First-principles data

Q: What does Boltzmann equation in the hybrid HSE06 give for LaWB4 (space group Pbam) (temperature: 300)?
A: The orientation-averaged phonon thermal conductivity at 300 K calculated with the HSE06 hybrid functional is 36.5 W m⁻¹ K⁻¹, the smallest principal value of the HSE06 BTE lattice thermal conductivity tensor at 300 K is 25.25 W m⁻¹ K⁻¹, the κ<sub>L</sub>,max/κ<sub>L</sub>,min at 300 K (HSE06, BTE) is 2.15, the HSE06-BTE average phonon linewidth normalized by frequency at 300 K is 0.41 % and the wave-like tunneling fraction of κ<sub>L</sub> at 300 K from the Boltzmann transport equation with HSE06 is 0.51 %.

Task: estimate the DFT-r2SCAN result for cubic Cu1 Ta3 (space group Pm-3n).
Answer: bulk modulus B 198 GPa

Q: What does r2SCAN+U give for orthorhombic Mn1 O4 Pt1 (space group P2<sub>1</sub>2<sub>1</sub>2)?
A: The largest local moment is 2.61 μB, the net magnetization is 0.00 T and the energy of the lowest non-ferromagnetic order relative to the ferromagnetic state is -3 meV per magnetic atom.

Task: estimate the DFT-HSE06 result for rhombohedral Mg1 O12 W6 (space group R3) (temperature: 300).
Answer: highest principal lattice thermal conductivity at 300 K from the Peierls–Boltzmann equation with the HSE06 hybrid functional 14.82 W m⁻¹ K⁻¹, mean phonon thermal conductivity κ<sub>ph</sub> at 300 K for isotopically pure material (Boltzmann transport, HSE06) 10.62 W m⁻¹ K⁻¹, HSE06-BTE ratio of four-phonon to total scattering for heat-conducting modes at T = 300 K 2.1 %, phonon mean-free-path at a normalised accumulated thermal conductivity of 0.5 at 300 K (Peierls–Boltzmann equation, HSE06) 158.0 nm, phonon thermal conductivity along a at 300 K from the BTE with HSE06 force constants 8.47 W m⁻¹ K⁻¹ and κ<sub>L</sub> along b at 300 K (BTE, HSE06) 8.47 W m⁻¹ K⁻¹

Task: estimate the Boltzmann equation in r2SCAN+rVV10 result for monoclinic P1 S3 V1 (space group C2/m) (temperature: 300).
Answer: ⟨Γ/ω⟩ (phonon BTE, r2SCAN, 300 K) 0.43 % and coherence fraction κ<sub>C</sub>/(κ<sub>P</sub> + κ<sub>C</sub>) at 300 K from r2SCAN BTE calculations 0.66 %

Q: What does DFT-PBEsol give for rhombohedral ordered GaGe<sub>0.5</sub>Si<sub>2.5</sub>As (space group R-3m)?
A: The heat of formation is -0.09 eV atom⁻¹.

Q: What does DFT-r2SCAN give for orthorhombic Ca1 O6 Pt3 (space group Cmmm) (temperature: 300)?
A: The κ<sub>L</sub> along the highest-κ direction at 300 K (r2SCAN, BTE) is 50.15 W m⁻¹ K⁻¹, the lattice contribution to the thermal conductivity at 300 K (directional average, single isotope per element, r2SCAN + BTE) is 43.21 W m⁻¹ K⁻¹, the four-phonon contribution to the total scattering rate of heat-carrying phonons at 300 K (BTE, r2SCAN) is 4.7 %, the Λ<sub>50</sub> at 300 K (phonon BTE, r2SCAN) is 165.9 nm, the lattice thermal conductivity κ<sub>a</sub> at 300 K from r2SCAN BTE calculations is 42.27 W m⁻¹ K⁻¹ and the κ<sub>L</sub> along b at 300 K (r2SCAN, phonon BTE) is 35.44 W m⁻¹ K⁻¹.

Task: estimate the DFT-r2SCAN result for monoclinic Al1 Be8 Li1 Mg2 N8 (space group C2/m) (gap: HSE06, wavelength: 589, thickness: 500).
Answer: computed Kane energy parameter of the lowest vertical band-to-band transition 0.02 eV

Task: estimate the r2SCAN with the gap of HSE06, with independent particles result for rhombohedral Li1 S2 Sc1 (space group R-3m).
Answer: extinction coefficient κ of the film at a wavelength of 248 nm 0.77 and Re(ñ) of the film at 248 nm 2.43

Task: estimate the DFT-r2SCAN result for tetragonal Bi1 Nd2 O1 (space group P4/nmm).
Answer: electrical resistivity of a square nanowire 8 nm wide at 300 K (r2SCAN) 44.6 uOhm cm

Q: What does DFT-r2SCAN give for cubic Cu1 Mn1 Ni6 (space group Fm-3m)?
A: The bulk modulus B is 194 GPa.

Q: What does r2SCAN+rVV10 give for the (11-20) surface of InAl2Sb3 (space group P3m1)?
A: The ionization potential (IP) is 4.99 eV.

Task: estimate the DFT-r2SCAN result for siliceous ferrierite (SiO<sub>2</sub>) (space group Immm).
Answer: average volume per atom 18.8 Å³ per atom
When SiO2 (P3221) is measured, the volume is 12.56 Å³/atom (diffraction).

Q: What does perturbation theory (r2SCAN) give for rhombohedral Co4 Ge3 Sb6 Te3 (space group R-3) (temperature: 300, bands: hse06, carriers: electrons, doping: 19)?
A: The clamped-ion permittivity ε<sub>∞</sub> used for AMSET transport calculations is 24.8.

Q: What does r2SCAN+U+rVV10 give for orthorhombic F6 Mo1 O2 Zr1 (space group Amm2)?
A: The bulk modulus B is 46 GPa.

Q: What does Eliashberg theory (on r2SCAN's linear response, with PBEsol's spin-orbit correction) give for tetragonal ordered Hf<sub>0.5</sub>Ti<sub>0.5</sub>N (space group I4<sub>1</sub>/amd) (spin-orbit: if heavy)?
A: The clean-limit coherence length (r2SCAN, with any SOC correction) is 32 nm, the r2SCAN pairing gap variation over the Fermi surface, with spin-orbit correction if any is 38 % and the λ⟨ω²⟩ (r2SCAN, with any SOC correction) is 1089 meV².

Task: estimate the r2SCAN+rVV10 result for Mg2PbBi2 (space group P-3m1) (temperature: 300).
Answer: c-axis lattice thermal conductivity at 300 K from the Boltzmann transport equation with r2SCAN 0.81 W m⁻¹ K⁻¹

Task: estimate the DFT-r2SCAN result for rhombohedral N1 O1 P1 (space group R32).
Answer: G 49 GPa and elastic modulus 127 GPa

Task: estimate the DFT-HSE06 result for tetragonal O1 S3 Si2 (space group P-4n2).
Answer: computed minimum direct energy gap 3.83 eV

Q: What does HSE06+D3 give for tetragonal Al2 Pd1 Te4 (space group I4/m)?
A: The average volume per atom is 26.9 Å³ per atom.

Task: estimate the r2SCAN+rVV10 result for the (010) surface of Zn3Te2Se (space group Cc).
Answer: surface energy 0.46 J/m^2

Q: What does r2SCAN's bands fitted to HSE06's (without spin-orbit coupling) give for α-TiNBr (space group Pmmn) (temperature: 300, bands: hse06, carriers: electrons, doping: 19)?
A: The electronic gap of the bands employed (HSE06 hybrid functional) is 1.58 eV.

Q: What does r2SCAN+rVV10 give for rhombohedral Ag3 Lu1 Te3 (space group R-3)?
A: The average volume per atom is 26.7 Å³ per atom.

Q: What does DFT-HSE06 give for orthorhombic Cd1 Ga2 Ge1 N4 (space group Pmn2<sub>1</sub>)?
A: The computed minimum direct energy gap is 2.67 eV and the computed band-gap energy (incl. SOC) is 2.67 eV.